Calculated properties

Experiment gives GaAlO3 (alloy, R-3c) a band gap of 6.45 eV (film, XPS energy-loss onset). According to HSE06@PBE, a (112̄0) slab of GaAlO₃ (R3c) (9.8 Å thin film) has a calculated minimum direct band gap of 3.963 eV. As measured, undoped AlSb (F-43m) has a band gap of 1.6 eV. According to DFT-LDA, the neutral Sb vacancy (V_Sb) in AlSb (32 atoms per supercell) has a calculated largest gap near EF of 0.438 eV and a calculated electronic gap between occupied and empty levels of 0.000 eV. At the HSE06@PBE level, the (001) surface of AlTaO4 (P2/c) (9.9 Å film) shows a calculated electronic band gap of 4.8 eV. Experiment gives SiO2 (amorphous) an ionisation energy of 9.4 eV. According to AM05, the (110) surface of SiO2 (I-4) (6.3 Å film) has an E_vac − E_VBM of 8.2 eV. At the r2SCAN meta-GGA level, a (110) film of ZrSi2 (about 7 Å thick) shows a work function Φ of 3.1 eV. According to DFT (PBEsol), a neutral Ru vacancy in ScRuB (P31m) (27-atom cell) has a mean outward NN displacement Δr around the defect of 0.022 Å and a largest displacement of a host atom of 0.306 Å. According to DFT (PBE), the neutral N vacancy (V_N) (site 2 of 3) in HfTi₃N₄ (Pmmm) (32-site supercell, all Δμ = 0 relative to the elemental phases) (remark: doubtful: it includes the strain energy of another functional's geometry) has an E_form of 2.9 eV. According to DFT-LDA, rutile-type RhO₂ has a DOS within ~0.2 eV of EF of 0.617 states/eV per atom.